Calculated properties

PET-OMat-S (machine-learned potential) run on MoFeIn in I4mm finished: modulus of rigidity (Hill average) = 59.71 GPa, Young's modulus E in the Hill approximation = 155.7 GPa, stiffness matrix element C11 = 204.9 GPa, stiffness matrix element C12 = 93.50 GPa, stiffness matrix element C13 = 108.7 GPa, stiffness matrix element C33 = 165.1 GPa
DFT (LDA) run on HfS2 in Pca21 finished: calculated min. direct gap = 1.271 eV
PET-OMat-S (machine-learned potential) run on fluorite-type CoSi₂ in Fm3̄m, no. 225 finished: volume = 12.8 Å3/atom; vs experiment: volume = 12.87 Å³/atom (diffraction)
MACE-MPA-0 (machine-learned potential) run on TaTiWC₃ in Imm2, no. 44 finished: volume = 10.6 Å3/atom